orthorhombic tridymite (silica) (C2221), (100) biaxial strain, ε = -2.4% by PET-OMat-S (machine-learned potential) -> volume 14.8 Å³/atom [lab value: unstrained SiO2 (C2221): volume 15.08 Å³/atom (diffraction)]